Simulation summary

At the revTPSS level, tetragonal W3Ni2 in P4/mmm shows a density of electronic states g(E) within roughly 0.2 eV on either side of the Fermi level of 0.849 states/eV per atom.
At the LAK level, hexagonal TiMoCo6 in P-6m2 shows a density of electronic states g(E) within roughly 0.2 eV on either side of the Fermi level of 0.771 states/eV per atom.
At the DFT (PBEsol) level, CaZn3O4 in Amm2 (-2% biaxial strain in the (010) plane) shows a cell volume per atom of 13 Å³ per atom.
At the PET-MAD-S 1.6+D3(BJ) (machine-learned potential) level, Cd6S3Se2Te in Cm shows a formation enthalpy of -0.7 eV/atom.
At the DFT (PBEsol) level, monoclinic Al4PAsSb2 in Cm shows an electron band mass of 0.34 m₀.
According to SevenNet-l3i5 (machine-learned potential), orthorhombic TiSi2O6 in C222 (ordered C222 structure with 33% unlike-atom pairs) has a cell volume per atom of 16 Å³ per atom.
At the DFT (PBEsol) level, RuIrCo in P3m1 (at 6 GPa) shows a cell volume per atom of 13 Å³ per atom.
According to DFT (PBEsol), MgZnO2 in P3m1 (+2% biaxial strain in the (11-20) plane) has a static dielectric constant ε0 of 8.
At the MACE-MPA-0 (machine-learned potential) level, monoclinic Ga5Al3N8 in Cm ((001) in-plane biaxial strain of +1.2%) shows an energy difference ΔE with respect to the unstrained lattice of 4.038 meV per atom and a half-trace of the in-plane stress tensor (compression negative) of 4.692 GPa.
According to DFT (PBEsol), orthorhombic Li2AgCl3 in Immm ((100) in-plane biaxial strain of +0.8%) has an a of 3.643 Å, a b-axis length of 5.279 Å, a c-axis length of 11.28 Å, a crystal density of 3.493 g/cm³, an avg. NN distance rNN of 2.547 Å and a shortest Li nearest-neighbour distance of 2.506 Å.
At the SCAN level, tetragonal MgCd2Mn3Te6 in P4/mmm (at 3 GPa) shows a magnetic moment of 1.2 μ_B/atom.
At the rVV10 level, tetragonal Li2PbSn in P4/mmm shows a calculated VBM–CBM gap of 0.0 eV.
According to rev-vdW-DF2, hexagonal RhCo in P-6m2 ((0001) in-plane biaxial strain of +3%) has a magnetic moment of 1.2 μ_B/atom.
According to DFT-LDA, tetragonal TiWAgCu in P4mm has a density of electronic states g(E) within roughly 0.2 eV on either side of the Fermi level of 0.995 states/eV per atom and an average electron speed at the Fermi level of 2.655 10⁵ m/s.
According to PW91, 1T-SnSe2 in P-3m1 has a calculated minimum direct band gap of 0.789 eV. When it is measured, the smallest direct gap is 1.62 eV (optical measurement).
At the SevenNet-0 (machine-learned potential) level, monoclinic Al8C3Ge3 in C2/m (remark: doubtful: it relaxed to a cell whose proportions differ from the given one's by over 8%) shows a K0 of 77 GPa.
At the DFT (PBE) level, tetragonal Ta6Mn4Al5 in P42/mnm shows a formation enthalpy of -0.1 eV/atom.
According to DFT-LDA, monoclinic In4Te2SeS in Pm has a cell volume per atom of 31 Å³ per atom.
According to DFT (PBEsol), tetragonal Na5NiSO2 in P4/mmm (ε_biax = +2% in the (100) plane, all other strains zero) has a calculated VBM–CBM gap of 0.0 eV.
At the Stillinger-Weber (force field) level, Zn5HgTe6 in P3m1 shows a C44 of 16.57 GPa.
At the DFT (PBE) level, rhombohedral V3Sb2 in R-3m shows a density of electronic states g(E) within roughly 0.2 eV on either side of the Fermi level of 0.872 states/eV per atom.
According to PET-OMat-S (machine-learned potential), L12 Pd3Fe in Pm-3m has a formation enthalpy of -0.1 eV/atom. As measured, Pd3Fe (Pm-3m) has a formation enthalpy of -63.99 kJ/mol (high-temperature direct synthesis calorimetry).
According to DFT (PBE), rhombohedral HfTa2Nb2N5 in R3m has a cell volume per atom of 11 Å³ per atom.
At the revPBE level, orthorhombic KScTi2O6 in Pmm2 (remark: doubtful: it includes the strain energy of another functional's geometry) shows a formation enthalpy of -2.8 eV/atom.
According to DFT (PBEsol), orthorhombic SnSi7 in Pmm2 (in the unit cell of GeSi7) has a K0 of 107 GPa.
According to DFT (PBE), hexagonal Pr2YFe13C2 in P6/mmm has an a of 5.118 Å and a c-axis length of 10.81 Å.
According to TPSS, fcc Fe in Fm-3m (remark: not the ground state; doubtful: it includes the strain energy of another functional's geometry) has an E − E_hcp of -51.61 meV per atom.
At the PET-OMat-S (machine-learned potential) level, hexagonal PbTaTe3 in P63/mmc shows a formation enthalpy of -0.1 eV/atom.
At the HSE06@PBE level, trigonal Ga4Se3S in P3m1 (shear strain of +3.6% between the [11-20] and [0001] directions) shows a calculated VBM–CBM gap of 1.7 eV.
At the PW91 level, hexagonal Ag2Bi in P6/mmm shows a density of electronic states g(E) within roughly 0.2 eV on either side of the Fermi level of 0.411 states/eV per atom and an average electron speed at the Fermi level of 8.494 10⁵ m/s.
According to DFT (PBE), trigonal RuNi3Si2 in P-3m1 has a cell volume per atom of 12 Å³ per atom.
According to DFT (PBE), monoclinic MnSnN2 in C2/m ((010) in-plane biaxial strain of +2.4%) has a density of electronic states g(E) within roughly 0.4 eV on either side of the Fermi level of 0.089 states/eV per atom, a largest atomic spin magnetic moment of 4.307 μB, an energy difference ΔE with respect to the unstrained lattice of 13.13 meV per atom and a half-trace of the in-plane stress tensor (compression negative) of 7.379 GPa.